| Formula | Space group | Case | Functional | Remark | Result | experiment |
|---|---|---|---|---|---|---|
| K3Fe2Se4 | Pnma | - | r2SCAN+rVV10 | - | bulk modulus B 25 GPa | - |
| Al1 Cd1 La1 | C2/m | - | DFT-r2SCAN | - | net spin moment 0.00 Bohr magnetons per atom | - |
| Fe1 H4 K1 O14 P4 | P-1 | - | r2SCAN+U+rVV10 | - | G-modulus 26 GPa; Young's modulus (Y) 63 GPa | - |
| Ga3 Mg2 Mn1 | Cmcm | - | DFT-r2SCAN | - | E_form -0.20 eV atom⁻¹ | - |
| V2O3 | C2/c | - | r2SCAN+U | - | density 4.91 g/cm^3; formation energy ΔEcp relative to the most competing phases -47 meV per atom | V2O3 (corundum, R-3c): density 4.87 g/cm³ (given as specific gravity) |
| mullite-type Bi2Al4O9 | - | - | derived from the RPA on the volume (on r2SCAN's orbitals) | - | density (RPA) 6.171 g/cm^3 | density 6.12 g/cm³ |
| dicobalt boride (Co2B) | I4/mcm | - | DFT-r2SCAN | - | density 8.29 g/cm^3; formation energy ΔEcp relative to the most competing phases 9 meV per atom; cohesion energy 5.40 eV atom⁻¹; total density of states (TDOS) at EF 0.41 per eV per atom | density 8100 kg/m³, or 8.1 g/cm³ |
| Ag2 Au2 In1 | C2/m | (10-1) surface plane | DFT-r2SCAN | - | workfunction 4.33 eV | - |
| Na1 Pb2 S3 | Immm | (105) surface plane | DFT-r2SCAN | - | surface energy per unit area 0.31 J m-2 | - |
| Fe1 Mg2 O6 Pt1 | R3 | - | DFT-HSE06 | - | E_form -1.63 eV atom⁻¹ | - |
| N3 P1 Si1 | Pmn2_1 | - | DFT-HSE06 | - | calculated electronic band gap 5.32 eV | - |
| Al3 Ta1 Zr4 | I4/mcm | (321) surface plane | DFT-r2SCAN | - | surface energy per unit area 1.95 J m-2 | - |
| Tl | P63/mmc | no spin | DFT-r2SCAN | - | G-modulus 5.8 GPa; Young's modulus (Y) 16.5 GPa | Tl (P63/mmc): Young's modulus 8.27 GPa; Tl (hexagonal, P63/mmc): shear modulus 2.8 GPa |
| Ca1 Li2 O2 | P-3m1 | - | r2SCAN+rVV10 | - | density 2.76 g/cm^3; formation energy ΔEcp relative to the most competing phases 27 meV per atom; cohesion energy 4.72 eV atom⁻¹ | - |
| Pb2 Pd2 Sr1 | C2/m | - | DFT-r2SCAN | - | net spin moment 0.00 Bohr magnetons per atom | - |
| Ta3 W13 | Pm-3m | - | DFT-r2SCAN | - | density 18.79 g/cm^3; formation energy ΔEcp relative to the most competing phases 6 meV per atom; cohesion energy 8.04 eV atom⁻¹; total density of states (TDOS) at EF 0.33 per eV per atom | - |
| Sn2Te5 | C2/m | - | rev-vdW-DF2 | - | density 6.00 g/cm^3; formation energy ΔEcp relative to the most competing phases 84 meV per atom; total density of states (TDOS) at EF 0.03 per eV per atom | - |
| AgP2 | P21/c | - | DFT-r2SCAN | - | calculated electronic band gap 0.81 eV | - |
| ThIr2 | Fd-3m | - | the RPA on formation and cohesion (on r2SCAN's orbitals) | - | energy of formation from the elements within the RPA -0.75 eV atom⁻¹ | formation enthalpy -234 kJ/mol (high-temperature direct synthesis calorimetry) |
| Al3 Fe1 O8 Sr2 | P2_1 | - | DFT-r2SCAN | - | maximum magnetic moment on an individual atom 3.67 Bohr magnetons; saturation magnetization 0.00 T; energy of the lowest non-ferromagnetic order relative to the ferromagnetic state -1 meV per magnetic atom | - |
| Fe1 Li1 P1 | P4/nmm | no spin | DFT-r2SCAN | - | average volume per atom 13.1 Å³/atom | - |
| Mn1 Ni1 Rh1 Sn1 | F-43m | - | DFT-r2SCAN | - | net spin moment 1.25 Bohr magnetons per atom | Mn1 Ni1 Rh1 Sn1 (L2_1 Heusler, Fm-3m): saturation moment per atom 1.01 μB |
| Ir2 P2 Sr1 | P3_221 | - | DFT-r2SCAN | - | net spin moment 0.00 Bohr magnetons per atom | - |
| Au2 La4 O1 | I4/mmm | - | DFT-r2SCAN | - | density 8.45 g/cm^3; formation energy ΔEcp relative to the most competing phases 41 meV per atom; cohesion energy 5.00 eV atom⁻¹; total density of states (TDOS) at EF 0.84 per eV per atom | - |
| Mn1 O7 P2 | P6_3/m | - | r2SCAN+U | - | G-modulus 59 GPa; Young's modulus (Y) 143 GPa | - |
| Al1 Cd1 Sb1 Te1 | R3m | (01-18) surface plane | DFT-r2SCAN | - | surface energy per unit area 0.43 J m-2 | - |
| LiGaSi | F-43m | - | DFT-r2SCAN | - | E_form -0.21 eV atom⁻¹ | - |
| strontium pyrotantalate (Sr2Ta2O7) | Cmcm | - | DFT-r2SCAN | - | density 6.99 g/cm^3; formation energy ΔEcp relative to the most competing phases -11 meV per atom; cohesion energy 6.91 eV atom⁻¹ | - |
| In1 Re1 Zr2 | P4/mmm | - | DFT-r2SCAN | the crystal is unstable | energy release (−ΔE) on reactive uptake of H2 2.32 eV per molecule | - |
| Ca3 Cr2 La1 O12 Ti2 | P1 | - | DFT-HSE06 | - | maximum magnetic moment on an individual atom 2.38 Bohr magnetons; saturation magnetization 0.00 T; energy of the lowest non-ferromagnetic order relative to the ferromagnetic state -10 meV per magnetic atom | - |
| aluminium nitride (AlN) | - | - | r2SCAN+rVV10 | - | G-modulus 132 GPa; Young's modulus (Y) 328 GPa | shear modulus 131 GPa, Young's modulus 310 GPa (ceramic, 99.8% pure) |
| B4 Cr1 Tb1 | Pbam | - | DFT-r2SCAN | - | G-modulus 211 GPa; Young's modulus (Y) 472 GPa | - |